cubic strontium disilicide (SrSi₂) (space group P4₁32); DFT-r2SCAN; mean atomic volume 23.3 A^3/atom; vs lab value: volume 23.26 Å³/atom (diffraction)